At the PET-OMat-S (machine-learned potential) level, hexagonal La2O3 (+0.8% equibiaxial strain in (10-10)) shows a strain energy per atom of 0.598 meV per atom and an average in-plane stress (σxx + σyy)/2 (tensile > 0) of 0.741 GPa.
At the HSE06 level, Mn2RuAl3 in P4/mmm shows a net magnetic moment μ of 1.3 μB per atom.
In experiments on CuP2 (P21/c), the density is 4.2 g/cm³ and a = 5.8, b = 4.806, c = 7.526 Å (X-ray diffraction, on the paper's own axes). According to r2SCAN, CuP2 in P21/c, No. 14 has a ρ of 4.348 g/cm³, a mean NN distance of 2.214 Å, a lattice parameter along the a axis of 5.768 Å, a length of lattice vector b of 4.793 Å, a cell parameter along the c axis of 7.507 Å and a β angle of the conventional unit cell of 112.5 degrees.
According to PET-OMat-S (machine-learned potential), CoAgSn2 in P-3m1, No. 164 has a C44 of 33.40 GPa, a Poisson's ratio (Voigt–Reuss–Hill average) of 0.346, a longitudinal wave velocity of the polycrystalline aggregate of 3.686 km/s, a shear sound speed (polycrystalline) of 1.790 km/s and a θD^el of 219.4 K.
At the HSE06 level, Fr2PI5 in I4mm shows a ρ of 4.500 g/cm³, a mean NN distance of 3.045 Å, a lattice parameter along the a axis of 8.741 Å, a cell parameter along the c axis of 10.74 Å and an average I nearest-neighbor distance of 2.736 Å.
According to r2SCAN, Ba3In2As3P in C2, No. 5 (pressure: 1 GPa) (remark: without LO-TO splitting) has a highest phonon wavenumber at q = 0 (without LO–TO splitting) of 304 cm⁻¹.
At the HSE06+D3 level, PCl3 in P63, No. 173 (pressure: 1.5 GPa) shows a theoretical electronic band gap of 4.9 eV.
At the PET-OMAD-S (machine-learned potential) level, Hg5ZnS2Te4 in P3m1, No. 156 shows an atomic volume of 30 Å^3/atom.